{"compound": "orthorhombic cesium copper iodide (Cs3Cu2I5)", "space_group": "Pnma", "experiment": "volume 42.57 Å³/atom (diffraction)", "method": "revPBE+D3", "volume [A^3/atom]": 42.3}